First-principles data

According to DFT (PBEsol), chalcopyrite CdSiAs2 (I-42d) has an average volume per atom of 24 Å³ per atom.

According to DFT (PBEsol), CuAlGeSe4 (I-4) (-1% biaxial strain in the (100) plane) has an average volume per atom of 22 Å³ per atom.

At the DFT (PBEsol) level, baddeleyite-type TiO2 (P21/c) (-1% biaxial strain in the (010) plane) shows an average volume per atom of 9 Å³ per atom. Experimentally, unstrained TiO2 (P21/c) has a volume of 8.68 Å³/atom (diffraction).

According to SCAN, InGa3N4 (Pm) (+1% uniaxial strain along [010]) has an average volume per atom of 12 Å³ per atom.

At the PET-OMat-S (machine-learned potential) level, K3FeF6 (#225) shows an average volume per atom of 18 Å³ per atom.

At the PET-OMAD-S+D3(BJ) (machine-learned potential) level, HZO (#59) (under an applied pressure of 3 GPa) shows an average volume per atom of 11 Å³ per atom.

According to MACE-MPA-0 (machine-learned potential), Bi2PbTiO6 (#25) has an average volume per atom of 19 Å³ per atom.

At the DFT (PBE) level, BaMgSe2 (R-3m) shows an average volume per atom of 28 Å³ per atom.

At the DFT (PBE) level, GeSiO4 (#216) shows an average volume per atom of 19 Å³ per atom.

At the WC level, Y2HfTiO7 (#12) (ordered, space group C2/m, 0% unlike pairs) shows an average volume per atom of 15 Å³ per atom.

At the rSCAN level, Co2Ni6Si3Ge (#156) (under an applied pressure of 15 GPa) shows an average volume per atom of 10 Å³ per atom.

According to DFT (PBEsol), CuPt-ordered InGaP2 (#160) has an average volume per atom of 23 Å³ per atom.